Calculated properties

With PET-OMat-S (machine-learned potential), we obtain for In<sub>2</sub>NP (space group P3m1, #156) (P3m1 order with 50% unlike pairs) an energy relative to the P3m1 ordering with 25% unlike pairs of 12.12 meV atom⁻¹.
With PBEsol, we obtain for intermetallic MoGa<sub>12</sub> (space group Im-3, #204) a Voigt-Reuss-Hill Poisson ratio ν<sub>VRH</sub> of 0.270, a longitudinal acoustic velocity (polycrystalline average) of 4.505 km/s, a transverse acoustic velocity v<sub>T</sub> in polycrystalline form of 2.530 km/s and a Debye temperature (elastic) of 328.4 K.
Calculations on Na<sub>2</sub>SnMoN<sub>4</sub> (sodium tin molybdenum nitride) (space group I-4, #82) with PBEsol yield a G<sub>VRH</sub> of 32.59 GPa, a VRH Young's modulus of 84.54 GPa, an elastic stiffness constant C<sub>11</sub> of 115.0 GPa, an elastic stiffness constant C<sub>12</sub> of 38.17 GPa and an elastic stiffness constant C<sub>13</sub> of 58.47 GPa.
With MACE-MPA-0 (machine-learned potential), we obtain for Cl<sub>2</sub>I<sub>2</sub>K<sub>2</sub>Mg (space group I4/mmm, #139) a K<sub>0</sub> of 18 GPa.
Calculations on Rb<sub>2</sub>MnBr<sub>4</sub> (rubidium manganese bromide) (space group I4/mmm, #139) with MACE-MPA-0 (machine-learned potential) (remark: not the ground state) yield a K<sub>0</sub> of 16 GPa.
Calculations on intermetallic NbCu<sub>2</sub>CoAl<sub>2</sub> (space group Pmma, #51) (-2% uniaxial strain along [010]) with LDA yield an average volume per atom of 12.5 Å³ per atom.
With LDA, we obtain for AgLiWO<sub>4</sub> (silver lithium tungsten oxide) (space group C2, #5) (C2 order) (remark: doubtful: it includes the strain energy of another functional's geometry) a relative energy E<sub>rel</sub> (reference: I-4 ordering) of 232.7 meV atom⁻¹.
Calculations on intermetallic NbNi<sub>2</sub>Al<sub>8</sub> (space group Immm, #71) (+4.5% biaxial strain in the (100) plane, other dimensions held) with r²SCAN+rVV10 yield a strain energy of 46.70 meV atom⁻¹ and an average in-plane normal stress (+ tensile, − compressive) of 10.30 GPa.
Calculations on K<sub>2</sub>LiSb (potassium lithium antimonide) (space group Cmcm, #63) with PET-MAD-S 1.6 (machine-learned potential) yield a softest optical mode frequency at q = 0 (negative if unstable) of 53.55 1/cm.
With PBEsol, we obtain for intermetallic Pd<sub>8</sub>Zn<sub>3</sub> (space group C2/m, #12) an average volume per atom of 14.2 Å³ per atom.
Calculations on intermetallic Co<sub>2</sub>CuAl<sub>3</sub> (space group P4/mmm, #123) with PBEsol yield an average volume per atom of 11.8 Å³ per atom.
With PBEsol, we obtain for Sr<sub>2</sub>CoGe (strontium cobalt germanide) (space group R3m, #160) (+2% uniaxial strain along [0001], other dimensions held) a DOS near E<sub>F</sub> (about ±0.2 eV) of 1.022 states/eV per atom.
With HSE06+D3, we obtain for NbF<sub>5</sub> (niobium fluoride) (space group P4/n, #85) (at 1.5 GPa) an average volume per atom of 13.3 Å³ per atom. Experiment gives NbF5 (C2/m) at ambient pressure a volume of 14.72 Å³/atom (diffraction).
Calculations on TeO2 (space group C2/c) (+4.5% shear strain between [100] and [010]) with DD-r²SCANH yield a computed E<sub>g</sub> of 4.71 eV. In the lab, unstrained TeO2 (P41212) shows an optical gap of 3.5 eV.
Calculations on Re<sub>3</sub>S<sub>6</sub>Se<sub>4</sub>W<sub>2</sub> (space group Cm, #8) (at 8 GPa) with rev-vdW-DF2 yield a computed E<sub>g</sub> of 0.00 eV.
With PET-OMAD-S (machine-learned potential), we obtain for LiNOZr (space group Pmmn, #59) a softest optical mode frequency at q = 0 (negative if unstable) of 124.1 1/cm.
With PBEsol, we obtain for Fe2 Ge2 U1 (space group I4/mmm, tetragonal) (ε_[001] = +1%, uniaxial) an average volume per atom of 15.1 Å³ per atom.
Calculations on Ga3Al3N5As (space group Pmm2) with PBEsol yield a DOS near E<sub>F</sub> (about ±0.4 eV) of 0.108 states/eV per atom.
Calculations on intermetallic V<sub>5</sub>ReRu<sub>4</sub> (space group P4/mmm, #123) with optB88-vdW yield a computed E<sub>g</sub> of 0.00 eV.
With r²SCAN, we obtain for Heusler Co<sub>2</sub>FeGa a cell parameter a of 5.671 Å, a mass density of 8.864 g cm⁻³ and an average distance from each atom to its closest neighbor of 2.456 Å. As measured, it has a = 5.737 Å (diffraction).
Calculations on CuHg2InS4 (space group Cm) (-3.6% biaxial strain in the (100) plane) with PBEsol yield an average volume per atom of 22.0 Å³ per atom.
With PBE0, we obtain for NiBaSe₂O₈ (space group No. 148) (remark: doubtful: the result may have an error that comes from the set-up or the analysis) a strong-absorption onset (α = 10 μm⁻¹) of 7.756 eV, an optical reflectivity at a wavelength of 589 nm of 7.120 %, a n at 589 nm of 1.728, a n at 193 nm of 1.955 and an extinction coefficient κ (λ = 193 nm) of 0.002.
Calculations on intermetallic BaCaMn<sub>4</sub>Bi<sub>4</sub> (space group Pm, #6) with PBEsol (remark: not the ground state) yield a cell parameter a of 7.730 Å, a cell length b of 4.124 Å, a c-axis lattice parameter of 7.937 Å, a mass density of 8.127 g cm⁻³, an average distance from each atom to its closest neighbor of 2.844 Å and a conventional unit-cell parameter β of 95.24 deg.
Calculations on NaScPb2O6 (space group R3) with HSE06 yield a computed E<sub>g</sub> of 2.08 eV.
With N12, we obtain for μ-Co<sub>7</sub>Mo<sub>6</sub> (at 3 GPa) a DOS near E<sub>F</sub> (about ±0.4 eV) of 1.222 states/eV per atom, a spin polarization near E<sub>F</sub> of -4.51 % and a largest atomic spin magnetic moment of 0.813 μB.
With r²SCAN, we obtain for intermetallic Rh<sub>5</sub>Co<sub>7</sub> (space group P3m1, #156) a computed E<sub>g</sub> of 0.00 eV.
Calculations on Sc<sub>2</sub>Se (scandium selenide) (space group P6<sub>3</sub>mc, #186) with SevenNet-l3i5 (machine-learned potential) yield an average volume per atom of 22.4 Å³ per atom.
Calculations on Ge<sub>4</sub>PoSTe<sub>2</sub> (space group Fmm2, #42) (+2.4% biaxial strain in the (001) plane, other dimensions held) with HSE06 yield an average distance from each atom to its closest neighbor of 2.667 Å, a shortest Po nearest-neighbour distance of 3.034 Å and a first-shell Po bond distance (max.) of 3.149 Å.
Calculations on Cd<sub>2</sub>Mg<sub>2</sub>S<sub>3</sub>Se (space group R-3m, #166) with HSE06 yield a computed E<sub>g</sub> of 1.29 eV.
With r²SCAN, we obtain for AsIrLaPRu (space group C222, #21) a mass density of 9.516 g cm⁻³, an average distance from each atom to its closest neighbor of 2.532 Å, a cell parameter a of 5.700 Å, a cell length b of 11.54 Å and a c-axis lattice parameter of 5.710 Å.
With MACE-MPA-0 (machine-learned potential), we obtain for Pb<sub>2</sub>Cd<sub>2</sub>SnSe<sub>5</sub> (lead cadmium tin selenide) (space group C2/m, #12) an E<sub>f</sub> of -0.50 eV/atom.
With SevenNet-l3i5 (machine-learned potential), we obtain for LiScTi<sub>2</sub>O<sub>6</sub> (lithium scandium titanium oxide) (space group R3, #146) an average volume per atom of 10.8 Å³ per atom.